DFT results

Formula	Symmetry	Case	Functional	Remark	Result	experimental value
InGa2As3	P1	Sn substituting for In, 1 in 6	DFT-HSE06	-	calculated maximum gap around the Fermi energy 0.705 eV; calculated gap between the highest occupied and lowest unoccupied levels 0.000 eV	-
MnNiF6	No. 148	-	DD-RSH-CAM	-	calculated maximum gap around the Fermi energy 5.783 eV; calculated gap between the highest occupied and lowest unoccupied levels 5.783 eV; maximum spin magnetic moment on a single atom 2.871 μ_B	-
KLaSiSe4	No. 4	neutral K monovacancy, 28 atoms per supercell	DFT-HSE06	-	calculated maximum gap around the Fermi energy 3.060 eV; calculated gap between the highest occupied and lowest unoccupied levels 0.000 eV	-
Mg2Zn5Te7	No. 44	neutral Zn monovacancy (site 2 of 3), 28 atoms per supercell	DSH	doubtful: the moment doesn't fit the electron count, so bands are partly filled on this k-mesh	calculated maximum gap around the Fermi energy 2.011 eV; calculated gap between the highest occupied and lowest unoccupied levels 0.000 eV; M_tot per cell 1.5 μ_B; maximum spin magnetic moment on a single atom 0.279 μ_B	-
mullite-type Bi2Al4O9	-	Ru replacing Bi, 1 out of 4	DD-RSH-CAM	-	calculated maximum gap around the Fermi energy 4.303 eV; calculated gap between the highest occupied and lowest unoccupied levels 4.303 eV; M_tot per cell 1 μ_B; maximum spin magnetic moment on a single atom 0.895 μ_B	-
Cs2CaCd2Te4	No. 2	Sr replacing Cs, 1 out of 8	DFT-PBEsol	-	calculated maximum gap around the Fermi energy 1.272 eV; calculated gap between the highest occupied and lowest unoccupied levels 0.000 eV	-
NiHgF6	No. 148	-	DFT-HSE06	-	calculated maximum gap around the Fermi energy 3.187 eV; calculated gap between the highest occupied and lowest unoccupied levels 3.187 eV	-
K2B2Se7	No. 2	-	MGGAC	-	calculated maximum gap around the Fermi energy 2.639 eV; calculated gap between the highest occupied and lowest unoccupied levels 2.639 eV	-
double perovskite Sr2InSbO6	-	Y replacing Sr, 25% Y doping	DFT-PBEsol	-	calculated maximum gap around the Fermi energy 1.879 eV; calculated gap between the highest occupied and lowest unoccupied levels 0.000 eV	Sr2InSbO6 (P21/c): optical gap 4.0 eV (roughly, leaving aside a weak absorption at lower energies, at room temperature, by diffuse reflectance, on a powder)
thortveitite-type scandium disilicate	-	Nb replacing Sc, 1 out of 6	MS0	-	calculated maximum gap around the Fermi energy 3.303 eV; calculated gap between the highest occupied and lowest unoccupied levels 1.038 eV	-
RbKAuSb	No. 11	Ca replacing Rb, 1 out of 8	DFT-r2SCAN	-	calculated maximum gap around the Fermi energy 0.768 eV; calculated gap between the highest occupied and lowest unoccupied levels 0.000 eV	-
WMo3S6Te2	No. 156	Cr replacing Mo (site 1 of 3), 1 out of 9	HISS	-	calculated maximum gap around the Fermi energy 0.497 eV; calculated gap between the highest occupied and lowest unoccupied levels 0.497 eV	-
tetragonal barium tungstate	-	Hf replacing W, 1 out of 4	BEEF-vdW	-	calculated maximum gap around the Fermi energy 4.025 eV; calculated gap between the highest occupied and lowest unoccupied levels 0.128 eV	-
silver zinc phosphate	No. 82	Si replacing P, 1 out of 5	DFT-HSE06	-	calculated maximum gap around the Fermi energy 3.082 eV; calculated gap between the highest occupied and lowest unoccupied levels 0.289 eV; M_tot per cell 1 μ_B; maximum spin magnetic moment on a single atom 0.125 μ_B	-
LuH2O2Cl	No. 11	-	DD-PBE0	-	calculated maximum gap around the Fermi energy 7.682 eV; calculated gap between the highest occupied and lowest unoccupied levels 7.682 eV	-
Ba2ZrSnO6	No. 139	S replacing O, 1 out of 18	DD-r2SCANH	-	calculated maximum gap around the Fermi energy 5.667 eV; calculated gap between the highest occupied and lowest unoccupied levels 5.667 eV	undoped BaZr0.5Sn0.5O3 (alloy, Pm-3m): band gap 4.2 eV (UV-vis diffuse reflectance at room temperature)
LiNbO3-type zinc metagermanate	-	Fe replacing Ge, 1 out of 8	HSEsol	-	calculated maximum gap around the Fermi energy 2.604 eV; calculated gap between the highest occupied and lowest unoccupied levels 0.000 eV; M_tot per cell 4 μ_B; maximum spin magnetic moment on a single atom 3.719 μ_B	-
FrAg3S2	P-3m1	neutral S vacancy, 36-atom cell	RS-DDH	-	calculated maximum gap around the Fermi energy 3.308 eV; calculated gap between the highest occupied and lowest unoccupied levels 3.308 eV	-
InAl2P2Sb	No. 8	Se replacing P (next to 2 Al and 2 In), 8.33% Se doping	DFT (LDA)	-	calculated maximum gap around the Fermi energy 0.941 eV; calculated gap between the highest occupied and lowest unoccupied levels 0.000 eV	-
Sc5AlN6	Pmmm	-	DFT-r2SCAN	-	calculated maximum gap around the Fermi energy 0.545 eV; calculated gap between the highest occupied and lowest unoccupied levels 0.545 eV	-
GeSi3	No. 6	neutral Si monovacancy (site 2 of 12), 32 atoms per supercell	DFT-HSE06	-	calculated maximum gap around the Fermi energy 1.005 eV; calculated gap between the highest occupied and lowest unoccupied levels 1.005 eV	-
Cs2MoF6	No. 164	neutral Cs monovacancy, 27 atoms per supercell	vdW-DF2	-	calculated maximum gap around the Fermi energy 3.802 eV; calculated gap between the highest occupied and lowest unoccupied levels 0.000 eV	-
CdSiN2	No. 33	P replacing N (site 2 of 2), 1 out of 16	HISS	-	calculated maximum gap around the Fermi energy 2.746 eV; calculated gap between the highest occupied and lowest unoccupied levels 2.746 eV	-
Rb2CrH5	No. 123	Co replacing Cr, 1 out of 4	PBEsol+SOC	not the ground state; doubtful	calculated maximum gap around the Fermi energy 0.454 eV	-